Simulation summary

We ran PBEsol on TaNb<sub>2</sub>P<sub>3</sub> (#187) and found that its density ρ is 8.183 g cm⁻³, its average nearest-neighbor distance is 2.521 angstrom, its cell length a is 3.289 angstrom, its c lattice constant is 9.959 angstrom and its mean distance d<sub>avg</sub> of the 6 nearest atoms from the P site is 2.522 angstrom.
When Ba<sub>2</sub>ScBiO<sub>6</sub> (#123) is calculated with PBE, the density ρ is 6.701 g cm⁻³, the average nearest-neighbor distance is 2.271 angstrom, the cell length a is 4.265 angstrom, the c lattice constant is 8.509 angstrom and the mean distance d<sub>avg</sub> of the 6 nearest atoms from the Bi site is 2.120 angstrom.
We ran PBE on GdYAs<sub>2</sub> (#166) and found that its density ρ is 6.536 g cm⁻³, its average nearest-neighbor distance is 2.926 angstrom, its cell length a is 4.144 angstrom, its c lattice constant is 20.30 angstrom and its mean distance d<sub>avg</sub> of the 6 nearest atoms from the As site is 2.930 angstrom.
We ran PBEsol on Fe2RuCd (Fm-3m) and found that its density ρ is 9.707 g cm⁻³, its average nearest-neighbor distance is 2.624 angstrom, its cell length a is 6.060 angstrom and its mean distance d<sub>avg</sub> of the 8 nearest atoms from the Cd site is 2.624 angstrom.
When ReMoO<sub>6</sub> (#38) is calculated with rVV10, the density ρ is 6.218 g cm⁻³, the average nearest-neighbor distance is 1.824 angstrom, the cell length a is 3.788 angstrom, the lattice constant b is 3.803 angstrom, the c lattice constant is 14.02 angstrom and the mean distance d<sub>avg</sub> of the 5 nearest atoms from the Re site is 1.883 angstrom.
We ran PBE on Pb<sub>2</sub>BiTaO<sub>6</sub> (#225) and found that its density ρ is 9.405 g cm⁻³, its average nearest-neighbor distance is 2.234 angstrom, its cell length a is 8.599 angstrom and its mean distance d<sub>avg</sub> of the 6 nearest atoms from the Bi site is 2.307 angstrom.
We ran LDA on La2Ag4PbGa (R-3m) and found that its density ρ is 9.513 g cm⁻³, its average nearest-neighbor distance is 2.902 angstrom, its cell length a is 4.975 angstrom, its c lattice constant is 24.10 angstrom and its mean distance d<sub>avg</sub> of the 8 nearest atoms from the Pb site is 3.130 angstrom.
We ran rev-vdW-DF2 on CdI2-type FeBr2 (P-3m1) and found that its density ρ is 4.930 g cm⁻³, its average nearest-neighbor distance is 2.602 angstrom, its cell length a is 3.674 angstrom, its c lattice constant is 6.214 angstrom and its mean distance d<sub>avg</sub> of the 6 nearest atoms from the Fe site is 2.602 angstrom. Experiment gives FeBr2 (P-3m1) a density of 4.64 g/cm³ (298 K) and a = 3.776 Å (CdI2-type).